Within MS0, AgIn2Sb in P4/mmm is found to have a density of states within about 0.2 eV of the Fermi energy of 0.439 states/eV per atom and a mean carrier speed at the Fermi energy of 10.03 10⁵ m/s.
Within DFT-PBEsol, Zn2Mo in Cmcm is found to have a density of states within about 0.2 eV of the Fermi energy of 0.449 states/eV per atom.
Within rMS-RPBEl, Ir4Ti3Mg in R-3m is found to have a density of states within about 0.2 eV of the Fermi energy of 1.173 states/eV per atom.
Within optPBE-vdW, PdLaMg in P-62m is found to have a density of states within about 0.2 eV of the Fermi energy of 0.763 states/eV per atom.
Within SCAN, InB2 in P6/mmm is found to have a density of states within about 0.2 eV of the Fermi energy of 0.248 states/eV per atom and a mean carrier speed at the Fermi energy of 13.35 10⁵ m/s.
TaHf2S2Se4 in P3m1 (uniaxially strained by -1.6% along [0001]) was studied in r²SCAN+rVV10, where its density of states within about 0.2 eV of the Fermi energy equals 0.292 states/eV per atom, its energy relative to the unstrained structure equals 0.913 meV/atom and its σ (uniaxial, tension positive) equals -0.714 GPa.
Within AM05, NiFe3Nb2 in R-3m (collinear up-up-down state) is found to have a density of states within about 0.2 eV of the Fermi energy of 1.589 states/eV per atom, a spin polarisation near the Fermi level of 3.23 %, a largest single-site spin moment (m_max) of 0.892 μB and a total energy with respect to the ferromagnetically initialised state of 73.35 meV per Fe atom.
TiZr4N5 in C2/m was studied in LDA+U, where its density of states within about 0.2 eV of the Fermi energy equals 0.371 states/eV per atom.
Within DFT-PBEsol, AlW2C in P63/mmc ([11-20]–[0001] shear strain: +3.38%) is found to have a density of states within about 0.2 eV of the Fermi energy of 0.639 states/eV per atom, an energy relative to the unstrained structure of 6.570 meV/atom and a shear stress of 4.601 GPa.
In experiments on MnNaAs (P4/nmm), the ordered moment is 4.01 μB (for Mn, at 14 K, by neutron diffraction). MnNaAs in P4/nmm was studied in HSE06+D3(BJ) (remark: not the ground state), where its density of states within about 0.2 eV of the Fermi energy equals 0.230 states/eV per atom, its spin polarisation near the Fermi level equals -16.17 % and its largest single-site spin moment (m_max) equals 3.863 μB.
Al2GaP2As in I4mm was studied in DFT-PBEsol, where its density of states within about 0.2 eV of the Fermi energy equals 0.433 states/eV per atom.
ZnAu3 in Immm (constrained to the Au3Al lattice) was studied in WC, where its density of states within about 0.2 eV of the Fermi energy equals 0.253 states/eV per atom and its mean carrier speed at the Fermi energy equals 10.97 10⁵ m/s.
CuCoSe2 in P-4m2 was studied in DFT (LDA) (remark: not the ground state), where its density of states within about 0.2 eV of the Fermi energy equals 1.077 states/eV per atom, its mean carrier speed at the Fermi energy equals 2.489 10⁵ m/s, its spin polarisation near the Fermi level equals -33.19 % and its largest single-site spin moment (m_max) equals 1.590 μB.
ZnPt4Ta2Mg in R-3m was studied in r²SCAN+SOC, where its density of states within about 0.2 eV of the Fermi energy equals 0.586 states/eV per atom.
Pt2Ta in Fd-3m was studied in DFT-r2SCAN, where its density of states within about 0.2 eV of the Fermi energy equals 0.978 states/eV per atom.
Within BEEF-vdW, ErZn5 in P6/mmm is found to have a density of states within about 0.2 eV of the Fermi energy of 1.223 states/eV per atom, a spin polarisation near the Fermi level of -74.07 % and a largest single-site spin moment (m_max) of 2.441 μB.
IrSb in P63mc was studied in DFT-r2SCAN, where its density of states within about 0.2 eV of the Fermi energy equals 0.436 states/eV per atom, its mean carrier speed at the Fermi energy equals 7.505 10⁵ m/s and its energy relative to the P63/mmc phase equals 429.2 meV/atom.
Within LAK, VBiH6 in R-3 is found to have a density of states within about 0.2 eV of the Fermi energy of 0.725 states/eV per atom, a spin polarisation near the Fermi level of 97.87 % and a largest single-site spin moment (m_max) of 1.775 μB.
Ir2NiSi2 in P-3m1 (constrained to the RuIr2Si2 lattice) was studied in optB88-vdW, where its density of states within about 0.2 eV of the Fermi energy equals 0.585 states/eV per atom.
Within PBEsol+SOC, RbMnS2 in I-4m2 (remark: not the ground state) is found to have a density of states within about 0.2 eV of the Fermi energy of 0.469 states/eV per atom, a largest single-site spin moment (m_max) of 3.537 μB and a max. abs. orbital moment on a single atom of 0.002 μB.
Within BEEF-vdW, Ni2Rh4Ti2B in I4/mmm is found to have a density of states within about 0.2 eV of the Fermi energy of 0.683 states/eV per atom.
ZrCuGe in P4/nmm was studied in DFT-r2SCAN, where its density of states within about 0.2 eV of the Fermi energy equals 0.369 states/eV per atom.
Within r²SCAN+rVV10, VWTe4 in Cmm2 is found to have a density of states within about 0.2 eV of the Fermi energy of 0.590 states/eV per atom.
GaRh3Ge2 in P6/mmm was studied in DFT-PBEsol, where its density of states within about 0.2 eV of the Fermi energy equals 0.402 states/eV per atom, its polycrystalline shear modulus in the Voigt-Reuss-Hill approximation equals 82.39 GPa, its Young's modulus E in the Hill approximation equals 213.4 GPa, its elastic stiffness constant C11 equals 280.5 GPa, its elastic stiffness constant C12 equals 117.7 GPa and its elastic stiffness constant C13 equals 111.2 GPa.